DFT results

crystal & space group & theory & shear modulus [GPa] & Young's modulus [GPa] & observed \\
\hline
CdAg3Na8 & P422 & r2SCAN+rVV10 & 9 & 23 & - \\
AlLiP4 & P4_1 & r²SCAN & 30 & 78 & - \\
Gd2S3-type Sc2O3 & Pnma & r²SCAN & 82 & 213 & Sc2O3 (Ia-3): shear modulus = 90.52 GPa (sonic resonance); Sc2O3 (cubic, Ia-3): Young's modulus = 200 GPa \\
Sb2SiO5 & C2/c & r²SCAN & 39 & 98 & - \\